Simulation summary

crystal; symmetry; case; method; remark; result; observed
Br2FeNiP2; Pm; -3.6% isotropic strain within the (001) plane; DFT-PBEsol; -; "near-Fermi-level density of states (DOS, window half-width ≈ 0.2 eV) 0.595 states/eV per atom; elastic strain energy 20.80 meV atom⁻¹; average in-plane normal stress (+ tensile, − compressive) -5.856 GPa"; -
BiMnO4; Cmcm; -; DFT-PBEsol; -; average volume per atom 12 Å3/atom; -
CoFe2Pd; P-6m2; -; DFT-PBE; -; "average electron speed at the Fermi level 2.292 10⁵ m/s; spin polarization near the Fermi level -73.96 %; maximum site-projected spin moment 2.704 μ_B; orientationally averaged unscreened plasma frequency 5.384 eV; in-plane Drude plasma frequency 5.805 eV; ħω_p,c 4.424 eV"; -
A15 V3Ge; Pm-3n; on the lattice of V3Si; DFT-PBE; -; "near-Fermi-level density of states (DOS, window half-width ≈ 0.2 eV) 1.483 states/eV per atom; maximum site-projected spin moment 0.000 μ_B"; -
GaO6SbSr2; P4/mmm; -; MACE-MPA-0 (machine-learned potential); -; "Voigt–Reuss–Hill shear modulus 85.96 GPa; E_Hill 213.5 GPa; C11 281.7 GPa; C12 83.43 GPa; C13 80.72 GPa; C33 203.2 GPa"; -
MoReS4; P-6m2; under 4 GPa; PBE+D3(BJ); -; near-Fermi-level density of states (DOS, window half-width ≈ 0.2 eV) 0.481 states/eV per atom; -
periclase (magnesium oxide); -; (001) plane strained biaxially by -2.4%, remaining dimensions unchanged; DFT-PBEsol; -; "mean electronic dielectric constant ε_∞ 3.215; isotropically averaged refractive index n(λ → ∞) 1.793; linear birefringence (e-ray index minus o-ray index) 0.016"; "unstrained MgO (periclase, Fm-3m): refractive index = 1.73 (single crystal, visible); unstrained MgO (rocksalt, Fm-3m): electronic permittivity = 2.94"
LiSbTe2; R-3m; -; MACE-MPA-0 (machine-learned potential); -; ΔH_f -0.5 eV/atom; -
gallium(II) sulfide (GaS); -; two-dimensional (2D) nanosheet; DFT-PBEsol; -; ionisation energy 6.4 eV; -
Zr2Ge2PBr; P4mm; -; PET-MAD-S 1.6 (machine-learned potential); -; average volume per atom 19 Å3/atom; -
Mo2N5Ti2Zr; C2/m; -; PET-OMat-S (machine-learned potential); without LO-TO splitting; ω_max(Γ) 670 cm⁻¹; -
CuPt-ordered GaP0.5As0.5; -; -; DFT-PBE; -; computed electronic band gap 1.0 eV; GaP0.5As0.5 (alloy, F-43m): band gap = 2.0 eV (300 K)
IrMoSi; F-43m; -; DFT-PBEsol; -; lowest optical phonon frequency at Γ (imaginary shown as negative) 245.8 cm⁻¹; -
Fe3Rh; Fm-3m; -; DFT-PBEsol; -; average volume per atom 12 Å3/atom; -
ordered W0.5Mo0.5N; Pmm2; -; DFT (LDA); -; "unit-cell parameter a 2.835 Å; length of lattice vector b 2.837 Å; c lattice constant 4.919 Å; mass density 12.92 g/cc; ⟨d_NN⟩ 2.153 Å"; -
high quartz (silica); -; -1.5% isotropic strain within the (10-10) plane; non-SCC DFTB (tight binding); -; lowest optical phonon frequency at Γ (imaginary shown as negative) -85.19 cm⁻¹; -
CoIrSi2; P2_1; -1.2% [001] uniaxial strain; MACE-MPA-0 (machine-learned potential); -; average volume per atom 12 Å3/atom; -
O2PbSTi; P4mm; -; DFT-PBEsol; -; "lowest optical phonon frequency at Γ (imaginary shown as negative) 107.6 cm⁻¹; mean electronic dielectric constant ε_∞ 9.002; isotropically averaged refractive index n(λ → ∞) 3.000"; -
ordered Cd0.2Hg0.8Se; I-4m2; -; PET-OMAD-S (machine-learned potential); -; ΔH_f -0.3 eV/atom; -
lutetium monosulfide (LuS); P6_3/mmc; -; PET-MAD-S 1.6 (machine-learned potential); -; average volume per atom 20 Å3/atom; LuS (Fm-3m): volume = 19.12 Å³/atom (diffraction)
paraelectric lithium niobate; R-3c; +1% isotropic strain within the (11-20) plane; DFT-PBE; -; "elastic strain energy 1.995 meV atom⁻¹; average in-plane normal stress (+ tensile, − compressive) 3.040 GPa"; -
tungsten disulfide (WS2); P6_3/mmc; +3.6% isotropic strain within the (0001) plane; PBE+D3(BJ); -; "elastic strain energy 39.01 meV atom⁻¹; average in-plane normal stress (+ tensile, − compressive) 9.596 GPa"; -
ordered Al0.25Ga0.75Sb; P-43m; +1.2% [111] uniaxial strain; DFT-PBE; -; computed electronic band gap 0.0 eV; -
ordered Sc0.25In0.5Al0.25N; P3m1; -; DFT-PBEsol; -; average volume per atom 14 Å3/atom; -